DFT results

| Compound | Symmetry | System | Method | Calculated Eg^dir [eV] | expt. |
|---|---|---|---|---|---|
| PbBi2S4 | R-3m, #166 | -3% biaxial strain in the (0001) plane | DD-RSH-CAM | 1.398 | - |
| LuAgMo2O8 | P-3m1, #164 | at 10 GPa | rev-vdW-DF2 | 2.941 | LuAgMo2O8 (scheelite-type, I41/a) at ambient pressure: band gap = 3.08 eV |
| BeCu2GeO4 | I-4, #82 | - | TASK | 0.196 | - |
| GaInP2 | P3m1, #156 | - | HSE | 1.518 | GaInP2 (alloy, F-43m): band gap = 1.9 eV (295 K) |